Calculated properties

corundum-type Ti₂O₃ by PBE0 -> lattice constant a 5.194 Å, lattice constant c 13.529 Å; vs measured: a = 5.16, c = 13.57 Å
C15 YFe₂ by HSEsol -> magnetic moment 1.3 μB per atom; vs measured: saturation moment per atom = 0.967 μB (cubic, magnetization)
NaSi₃BO₈ (space group No. 2) by revPBE+D3 -> formation energy -2.6 eV per atom
CoPt3 (space group Pm-3m) by HSE06 -> magnetic moment 0.8 μB per atom; vs measured: saturation moment per atom = 0.61 μB
L12 ThRh₃ by RPBE -> magnetic moment 0.0 μB per atom
WCl₄ (space group No. 12) by HSE06, corrected for spin-orbit coupling -> calculated least direct gap 1.45 eV
Ba3V2O8 (space group R-3m) by vdW-DF-cx -> lattice constant a 5.740 Å, lattice constant c 21.262 Å; vs measured: a = 5.785, c = 21.317 Å (powder X-ray diffraction)
Sr₄V₂O₄(Se₂O₅)(SeO₃)₄ (space group No. 43) by HSE06 -> formation energy -1.8 eV per atom
D022 VNi₃ (space group No. 139) by LAK -> formation energy -0.1 eV per atom
hcp Tc (space group P63/mmc) by HSE06+D3 -> elastic constant C33 674 GPa, elastic constant C44 112 GPa, elastic constant C66 147 GPa
Ba₂NiWO₆ (space group No. 225) by RPBE -> volume 14 Å³ per atom; vs measured: volume = 13.11 Å³/atom (diffraction)
Ni₃TeO₆ (space group No. 146) by r2SCAN0 -> calculated least direct gap 5.08 eV; vs measured: optical gap = 2.6 eV (roughly, the onset of strong interband transitions, at 4.2 and 300 K, from optical transmittance, on a single crystal)
CaZnOS (space group P63mc) by B3LYP -> calculated band gap 4.2 eV; vs measured: band gap = 3.7 eV (experimental value quoted from Sambrook et al. 2007)
Ag (space group Fm-3m) by revPBE+D3 -> bulk modulus 118 GPa; vs measured: bulk modulus = 105 GPa
D022 NbAl3 (space group I4/mmm) by r²SCAN -> formation energy -0.5 eV per atom
Sc₃CrO₆ (space group No. 148) by revPBE+D3 -> volume 11 Å³ per atom
CaMg2Bi2 (space group P-3m1) by revPBE+D3 -> calculated band gap 0.7 eV
magnetite (Fe3O4) (space group Fd-3m) by optB86b-vdW -> spin moment of Fe 3.37 μB; vs measured: ordered moment = 3.82 μB (single crystal, for Fe, 298 K, A (tetrahedral) site, 1.2% Ti, room temperature uncertain)
delta-CsPbI₃ (space group No. 62) by optB88-vdW -> formation energy -1.1 eV per atom; vs measured: formation enthalpy = -538.9 kJ/mol (solution calorimetry in DMSO)
L12 FeNi3 (space group Pm-3m) by PBE -> magnetic moment 1.2 μB per atom; vs measured: saturation moment per atom = 1.183 μB (magnetic induction)
TbN (space group Fm-3m) by rVV10 -> bulk modulus 159 GPa; vs measured: bulk modulus = 176 GPa (high-pressure X-ray powder diffraction to 43 GPa)
RbSc(SeO₃)₂ (space group No. 186), based on the r2SCAN crystal structure by G0W0 from r2SCAN, plus r2SCAN's shift by spin-orbit coupling -> calculated least direct gap 7.37 eV; vs measured: optical gap = 4.9 eV (298 K, UV-vis diffuse reflectance)
A15 Cr₃Si by r2SCAN0 -> formation energy -0.1 eV per atom; vs measured: formation enthalpy = -30 kcal/mol (298 K)
rock salt LiH by optB88-vdW -> bulk modulus 36 GPa; vs measured: bulk modulus = 31.4 GPa (polycrystal, 298 K, 7Li isotope, adiabatic, ultrasound)
KOH (space group No. 14) by r2SCAN+D4 -> calculated least direct gap 4.63 eV
half-Heusler MnPtSn (space group F-43m) by HSEsol -> magnetic moment 1.5 μB per atom; vs measured: saturation moment per atom = 1.17 μB (ground state)
AgSbO3 (space group Fd-3m) by HSE06 -> calculated least direct gap 2.17 eV; vs measured: optical gap = 2.3 eV (at room temperature, by spectroscopic ellipsometry, on a polished pressed pellet)
β-MnS (space group No. 216) by revTPSS -> volume 21 Å³ per atom; vs measured: volume = 21.95 Å³/atom (diffraction)
Mn2SiO4 (space group Pnma) by revPBE (remark: in its own antiferromagnetic order) -> magnetic moment 0.0 μB per atom
DyCuGe (space group No. 186) by vdW-DF-cx -> volume 18 Å³ per atom
Ba₂SmInSe₅ (space group No. 36) by PBE0 (remark: 4f levels left out) -> calculated band gap 2.7 eV
Pb₂NbO₂(SeO₃)₂Cl (space group No. 4) by r2SCAN+rVV10 -> formation energy -1.6 eV per atom